Simulation summary

A 2D slab of ScGeTe$_{3}$ (P2$_{1}$/m) (1 ML) was studied in rVV10, where its calculated band gap equals 0.00 eV.
Within PBEsol, the (100) face of molybdenum monoboride (MoB) (I4$_{1}$/amd) (6.2 Å thin film) is found to have a calculated band gap of 0.00 eV. Experiment gives bulk MoB (α, I41/amd) a band gap of 0 eV (metallic, no gap).
CoIn$_{6}$Bi$_{2}$ (P$\bar{6}$2m) was studied in HSE06, where its calculated band gap equals 0.00 eV.
the Ir$_{2}$CoNi (100) surface (I$\bar{4}$m2) (5.4 Å thin film) was studied in HSEsol, where its calculated band gap equals 0.00 eV.
zirconium oxide (ZrO$_{2}$) (P4/nbm) was studied in HSE06, where its calculated band gap equals 5.74 eV. Experimentally, ZrO2 (phase not stated) has a band gap of 5.8 eV.
A sheet of WO2Cl2 (Cc) (2 layers) was studied in HSE06, where its calculated band gap equals 3.29 eV. Measurements on bulk WO2Cl2 (Cc) find a band gap of 2.8 eV (UV-vis diffuse reflectance).
the Pd$_{5}$S$_{2}$ (001) surface (C2/c) (5.3 Å thin film) was studied in HSE06, where its calculated band gap equals 0.00 eV.
the LaCoSb$_{2}$ (100) surface (P4/nmm) (6.5 Å thin film) was studied in HISS, where its calculated band gap equals 0.00 eV.
Within HSEsol, a 2D slab of ReSeTe (P$\bar{1}$) (1 ML) is found to have a calculated band gap of 1.68 eV.
Within LDA, BaCaZn (C2/m) is found to have a calculated band gap of 0.00 eV.
CuSnSbSe$_{3}$ (P2$_{1}$/m) was studied in HSE12s, where its calculated band gap equals 0.65 eV.
Within HISS, the (110) surface of La6CN2 (P-1) (9.3 Å film) is found to have a calculated band gap of 0.00 eV.
Within HISS, BaAg$_{2}$InSe$_{4}$ (I$\bar{4}$2m) is found to have a calculated band gap of 0.00 eV.
A slab cut parallel to the (101) plane of TaCu (parent-cubic {221} orientation, with a thickness of about 10 Å) was studied in HSE06, where its calculated band gap equals 0.00 eV.
the Sr$_{2}$Ru$_{3}$O$_{8}$ (110) surface (C2/m) (5.4 Å thin film) was studied in HISS, where its calculated band gap equals 2.80 eV.
NbRu2RhAl2 (P4mm) was studied in HSE06, where its calculated band gap equals 0.00 eV.